Calculated properties

compound	symmetry	system	theory	remark	result	expt.
GaHfSb	P4/nmm, tetragonal	-	r2SCAN	-	unit-cell parameter a 3.847 Å; c lattice constant 8.593 Å; volumetric mass density 9.662 g/cm^3; mean nearest-neighbour distance 2.836 Å; average nearest-neighbor distance around Hf (CN = 9) 2.945 Å	-
Au<sub>3</sub>Ti	I4/mmm, tetragonal	-	PBEsol+SOC	-	density of states within about 0.2 eV of the Fermi energy 0.782 states/eV per atom; Fermi-surface average of v<sub>F</sub> 3.292 10⁵ m/s	-
high-temperature hexagonal Al<sub>2</sub>BaO<sub>4</sub>	-	ε = +3% along [0001], all other strain components zero	r2SCAN	-	E<sub>strained</sub> − E<sub>unstrained</sub> 8.389 meV/atom; stress along the uniaxial loading direction (positive for tension) 6.357 GPa	-
orthorhombic WB	-	-	r2SCAN	-	compression modulus 360 GPa	WB (I41/amd): bulk modulus 381 GPa (powder, radial X-ray diffraction in a diamond anvil cell to 36 GPa)
CdHgBeS<sub>3</sub>	Imm2, orthorhombic	-	PBEsol	-	compression modulus 70 GPa	-
Ca<sub>2</sub>N<sub>2</sub>H	C2/c, monoclinic	lattice fixed to that of Ba<sub>2</sub>N<sub>2</sub>H	HISS	-	calculated energy gap 0.00 eV	-
CdHgTe2	P-4m2	3 + 3 superlattice	PBEsol	-	average κ<sub>L</sub> at room temperature 1.595 W/m-K; in-plane (⊥ c) lattice thermal conductivity at room temperature 1.712 W/m-K; average κ<sub>L</sub> at room temperature (isotopically pure) 1.604 W/m-K	-
CuAu<sub>2</sub>	I4/mmm, tetragonal	-	SCAN	-	mean atomic volume 15.2 Å³ per atom	-
Al3Zn2Sn	P4/mmm	-	r2SCAN	doubtful: the k-mesh, or the interpolation on it, may be too coarse	unit-cell parameter a 2.975 Å; c lattice constant 11.86 Å	-
InPdPtSc	F-43m, cubic	-	r2SCAN	-	density of states within about 0.2 eV of the Fermi energy 0.446 states/eV per atom; Fermi-surface average of v<sub>F</sub> 7.075 10⁵ m/s; Drude plasma energy ħω_p averaged over directions 5.959 eV; direction-averaged ρλ 10.20 10⁻¹⁶ Ω m²	-
tetragonal Rb2MoI4Br2	I4/mmm	-	HSE06	-	calculated energy gap 0.00 eV	-
In<sub>4</sub>ZnPd	P4/mmm, tetragonal	-	PBEsol	-	mean atomic volume 21.9 Å³ per atom	-
AuAgRh<sub>2</sub>Hf<sub>8</sub>	I4/mmm, tetragonal	-	r2SCAN	without LO-TO splitting	maximum zone-center phonon frequency (no LO-TO splitting) 177 cm-1	-
GePb<sub>2</sub>Te<sub>3</sub>	P-3m1, trigonal	-	r2SCAN	without LO-TO splitting	maximum zone-center phonon frequency (no LO-TO splitting) 139 cm-1	-
GaBeB	F-43m, cubic	-	AM05	-	compression modulus 146 GPa	-
Ag2AlBTe3Se	P1	-	PET-OMAD-S (machine-learned potential)	-	compression modulus 56 GPa	-